First-principles data

## BeCdGe2P4 in I-4, No. 82
DFT-HSE06 results
calculated direct band gap: 2.043 eV

## potassium sodium gold oxide KNa2AuO2 in Pnnm, No. 58
DFT (LDA) results
calculated direct band gap: 2.229 eV

## α-cristobalite GeO2 in P4_12_12, No. 92, +3% (110) biaxial strain
DFT-r2SCAN results
calculated direct band gap: 4.188 eV
measured: unstrained GeO2 (rutile, P42/mnm): band gap 4.68 eV

## potassium indium selenide KInSe2 in I-4m2, No. 119, in the unit cell of KInS2
r2SCANh results
calculated direct band gap: 2.540 eV
measured: KInSe2 (C2/c): optical gap 2.71 eV (at an unstated temperature, from a Tauc plot of absorption, on a film)

## c-Zr3N4 in I-43d, +1% biaxial strain in the (001) plane
WC results
calculated direct band gap: 0.552 eV
measured: unstrained Zr3N4 (cubic Th3P4 type, I-43d): band gap 1.6 eV (direct; spectroscopy combined with theory, soft X-ray spectroscopy)

## MgAl4As4Se in R3m, on the lattice of CdAl4As4Se
DFT-HSE06 results
calculated direct band gap: 2.379 eV

## Rb2AgAsF6 in Fm-3m, No. 225, in the unit cell of Rb2NaAsF6
DFT-r2SCAN results
calculated direct band gap: 3.590 eV

## cesium sodium bismuth bromide CsNa2BiBr6 in R3, No. 146, ε_biax = +2.4% in the (0001) plane, all other strains zero
DFT-HSE06 results
calculated direct band gap: 4.545 eV

## thallium niobium selenide Tl3NbSe4 in I-43m, No. 217
DFT-PBEsol results
calculated direct band gap: 1.847 eV

## Rb-Cu-Bi compound Rb2CuBi in Cmcm, No. 63
DFT-r2SCAN results
calculated direct band gap: 1.035 eV

## Al2AsSb in P3m1, No. 156, P = 2 GPa
DFT-r2SCAN results
calculated direct band gap: 0.847 eV

## K-Ga-Sn compound KGaSn in P6_3/mmc, No. 194
HSE12s results
calculated direct band gap: 0.657 eV

## rhombohedral LaGaO3 in R-3c
LMBJ results
calculated direct band gap: 4.525 eV
measured: LaGaO3 (orthorhombic perovskite, Pnma): band gap 4.4 eV

## Mg2Sn2P3As in C2
DFT-HSE06 results
calculated direct band gap: 1.885 eV

## cesium silver carbide CsAgC2 in P4_2/mmc, No. 131
r2SCAN-L results
calculated direct band gap: 2.569 eV

## scandium indium nitride Sc2InN3 in Immm, No. 71, under uniaxial strain of +1% in the [100] direction
r2SCANh results
calculated direct band gap: 2.783 eV